Computed values

BaZn2BiP in F222; HSEsol; theoretical band gap 0.00 eV
ordered InSb0.5As0.5 in I-42d; HSE06; theoretical band gap 0.25 eV; vs experiment: InSb0.5As0.5 (alloy, zinc blende, F-43m): band gap = 0.11 eV (film, 5 K, magneto-infrared transmission)
ScNaSSe in R3m, on the lattice of ScAgSSe; GAM; theoretical band gap 1.73 eV
Ta2CB in P-6m2; HSE06; theoretical band gap 0.00 eV
ordered Sc2Se1.75S1.25 in C2; PBEsol; theoretical band gap 0.49 eV
Sc3Ir2In3 in P-62m; HSE06; theoretical band gap 0.00 eV
KIrO2 in P6_3/mmc; MN15; theoretical band gap 5.29 eV
TiRhCo4 in F-43m; PBEsol; theoretical band gap 0.00 eV
PbSc2RuO6 in R3, +2% biaxial strain in the (0001) plane, other dimensions held; r2SCAN (remark: doubtful: the gap is so narrow that the bands may be crossed or inverted); theoretical band gap 0.14 eV
ordered GaP0.25Sb0.75 in P3m1; HSE06; theoretical band gap 0.00 eV
CsRb2KS2 in P-4m2; HSE06; theoretical band gap 2.86 eV
V6Mo3MnCr2 in Cmmm, -1.2% uniaxial strain along [010]; HSE06; theoretical band gap 0.00 eV
Ti3NbN4 in I4/mmm; HISS; theoretical band gap 0.00 eV
MgIn2S4 in P-42m; HSE06; theoretical band gap 2.81 eV
LaY2Sn in P4mm; MS-PBEl; theoretical band gap 0.00 eV
Zn2Mg2SeTe3 in R3m, +1% uniaxial strain along [11-20]; mTASK; theoretical band gap 3.05 eV
L12 TiPd3 in Pm-3m, +3% uniaxial strain along [111], other dimensions held; r2SCAN; theoretical band gap 0.00 eV
AlVO4 in F-43m; evGW0@PBEsol; theoretical band gap 7.45 eV
ordered In0.75Ga0.25Se in R3m; RS-DDH; theoretical band gap 1.16 eV
La2Zr3Zn2 in R3m; HISS; theoretical band gap 0.00 eV
Hf3In3Al2 in P-62m; HSE06; theoretical band gap 0.00 eV
Ti in P6/mmm, +2.4% uniaxial strain along [1-100], other dimensions held; HSE06; theoretical band gap 0.00 eV; vs experiment: unstrained Ti (hexagonal): band gap = 0 eV (a metal, no gap)
Sr2Ag2PAs in P-6m2, at 2 GPa; HSE06; theoretical band gap 0.71 eV
B4PAsSb2 in Pmm2; r2SCAN; theoretical band gap 0.36 eV